* Sn2AgSb in R-3m, rhombohedral, -1.5% isotropic strain within the (0001) plane: PBEsol density of states N(E) averaged over approximately E_F ± 0.2 eV 0.432 states/eV per atom, mean magnitude of the group velocity on the Fermi surface 9.530 10⁵ m/s, strain energy E_s 1.337 meV atom⁻¹, mean in-plane stress σ_∥ (positive = tensile) -0.528 GPa
* C3H6NSb in C2/c, monoclinic, at a pressure of 2 GPa: MACE-MPA-0+D3(BJ) (machine-learned potential) (remark: doubtful: it relaxed to a cell whose proportions differ from the given one's by over 8%) volume 11 Å3/atom; vs lab value: C3H6NSb (C2/c) at ambient pressure: volume 12.48 Å³/atom (173 K, diffraction)